Computed values

Crystal; Symmetry; Functional; Remark; Result; measured
K2Np4O13; I4/mmm; r2SCAN; -; "largest atomic moment 1.03 μB; magnetisation 0.00 T; lead of parallel spins over the best other order -22 meV per magnetic atom"; -
U3BN; Cmcm; r²SCAN+rVV10; -; "largest atomic moment 1.59 μB; magnetisation 0.00 T; size of the spin polarisation at Fermi level 0.0 %; lead of parallel spins over the best other order -16 meV per magnetic atom"; -
VO; Cmcm; r2SCAN; -; "largest atomic moment 1.97 μB; magnetisation 0.00 T; lead of parallel spins over the best other order -500 meV per magnetic atom"; -
Lu12Mg3Ni2; I4/mmm; r2SCAN; -; "largest atomic moment 0.08 μB; magnetisation 0.05 T; size of the spin polarisation at Fermi level 36 %; lead of parallel spins over the best other order 13 meV per magnetic atom"; -
Sc3Zr6In; P21/m; r2SCAN; -; "largest atomic moment 0.43 μB; magnetisation 0.00 T; size of the spin polarisation at Fermi level 0.0 %; lead of parallel spins over the best other order -1 meV per magnetic atom"; -
SrFeCuAs2; I-4m2; r2SCAN; -; "largest atomic moment 3.04 μB; magnetisation 0.00 T; size of the spin polarisation at Fermi level 0.0 %; lead of parallel spins over the best other order -349 meV per magnetic atom"; -
Ca3Gd2Nb5N10; R-3m; r2SCAN; the magnetic order is undecided; "largest atomic moment 6.87 μB; magnetisation 0.63 T; size of the spin polarisation at Fermi level 2 %; lead of parallel spins over the best other order 0.4 meV per magnetic atom"; -
FeCo2B; Pmc21; PBE; -; "largest atomic moment 2.08 μB; magnetisation 1.35 T; size of the spin polarisation at Fermi level 55 %; lead of parallel spins over the best other order 87 meV per magnetic atom"; -
MnPb4; P-3m1; r2SCAN; -; "largest atomic moment 4.33 μB; magnetisation 0.00 T; size of the spin polarisation at Fermi level 0.0 %; lead of parallel spins over the best other order -10 meV per magnetic atom"; -
Na3CaMnO5; P1; r2SCAN; -; "largest atomic moment 1.67 μB; magnetisation 0.00 T; lead of parallel spins over the best other order -1.8 meV per magnetic atom"; -
Cu2ZnO3; I-4m2; r2SCAN; -; "largest atomic moment 0.61 μB; magnetisation 0.00 T; lead of parallel spins over the best other order -26 meV per magnetic atom"; -
SrBiRuO6; P-31m; r2SCAN; -; "largest atomic moment 1.41 μB; magnetisation 0.00 T; lead of parallel spins over the best other order -270 meV per magnetic atom"; -
FeIr3; P63/mmc; r2SCAN; -; "largest atomic moment 3.17 μB; magnetisation 0.00 T; size of the spin polarisation at Fermi level 0.0 %; lead of parallel spins over the best other order -68 meV per magnetic atom"; -
brownmillerite Sr2MnGaO5; -; r²SCAN+rVV10; -; "largest atomic moment 3.13 μB; magnetisation 0.00 T; lead of parallel spins over the best other order -61 meV per magnetic atom"; ordered moment 3.16 μB (for Mn, neutron powder diffraction)
LiCr15O16; Pmmm; r²SCAN+U; -; "largest atomic moment 2.94 μB; magnetisation 0.09 T; lead of parallel spins over the best other order -210 meV per magnetic atom"; -
Cs2NiAlO4; I-4; r²SCAN+U; -; "largest atomic moment 1.98 μB; magnetisation 0.00 T; lead of parallel spins over the best other order -6 meV per magnetic atom"; -
BaYCuCoO5; P4mm; r2SCAN; -; "largest atomic moment 2.57 μB; magnetisation 0.00 T; lead of parallel spins over the best other order -179 meV per magnetic atom"; -
Fe4Co3Ga; R-3m; r2SCAN; -; "largest atomic moment 2.97 μB; magnetisation 1.96 T; size of the spin polarisation at Fermi level 5 %; lead of parallel spins over the best other order 190 meV per magnetic atom"; -
NbSeS; P63mc; r²SCAN+rVV10; the magnetic order is undecided; "largest atomic moment 0.46 μB; magnetisation 0.16 T; size of the spin polarisation at Fermi level 69 %; lead of parallel spins over the best other order 2 meV per magnetic atom"; -
GdU2O5F; P-3m1; r2SCAN; -; "largest atomic moment 6.85 μB; magnetisation 0.00 T"; -
Fe2CoB; I-4; PBE; -; "largest atomic moment 2.21 μB; magnetisation 1.62 T; size of the spin polarisation at Fermi level 30 %; lead of parallel spins over the best other order 80 meV per magnetic atom"; -
Sr3MnAsF5; P4/nmm; r²SCAN+U; -; "largest atomic moment 4.21 μB; magnetisation 0.00 T; lead of parallel spins over the best other order -350 meV per magnetic atom"; -
Co3Cu; P63/mmc; r2SCAN; -; "largest atomic moment 1.97 μB; magnetisation 1.50 T; size of the spin polarisation at Fermi level 63 %; lead of parallel spins over the best other order 120 meV per magnetic atom"; -
Tl2FeGaO4; I-4; r²SCAN+rVV10; -; "largest atomic moment 3.66 μB; magnetisation 0.00 T; lead of parallel spins over the best other order -9 meV per magnetic atom"; -
LiNi2O4; Imma; r2SCAN; -; "largest atomic moment 0.82 μB; magnetisation 0.18 T; lead of parallel spins over the best other order 3 meV per magnetic atom"; -
Cs4RbMnS4; I222; PBE; -; "largest atomic moment 3.28 μB; magnetisation 0.00 T; lead of parallel spins over the best other order -2.7 meV per magnetic atom"; -
cubic BaVO3; -; r²SCAN+U; -; "largest atomic moment 0.94 μB; magnetisation 0.19 T; size of the spin polarisation at Fermi level 100 %; lead of parallel spins over the best other order 31 meV per magnetic atom"; -
TiCo; Pm-3m; PBEsol; the magnetic order is undecided; "largest atomic moment 0.76 μB; magnetisation 0.33 T; size of the spin polarisation at Fermi level 19 %; lead of parallel spins over the best other order 0.0 meV per magnetic atom"; -
double perovskite Sr2CoUO6; -; r²SCAN+U; -; "largest atomic moment 2.61 μB; magnetisation 0.00 T; lead of parallel spins over the best other order -1 meV per magnetic atom"; -
FeO; Pnma; r²SCAN+rVV10; -; "largest atomic moment 3.35 μB; magnetisation 0.00 T; size of the spin polarisation at Fermi level 0.0 %; lead of parallel spins over the best other order -46 meV per magnetic atom"; FeO (Fm-3m): ordered moment 4.03 μB (for Fe, for the composition Fe₀.₉₉O, at 8 K, by neutron diffraction, on a powder)
MoFeCo4Ga2; P4/mmm; r2SCAN; -; "largest atomic moment 3.08 μB; magnetisation 0.97 T; size of the spin polarisation at Fermi level 98 %; lead of parallel spins over the best other order 10 meV per magnetic atom"; -
Sr2FeO2(BO3); Ima2; r²SCAN+U; -; "largest atomic moment 3.90 μB; magnetisation 0.00 T; lead of parallel spins over the best other order -202 meV per magnetic atom"; -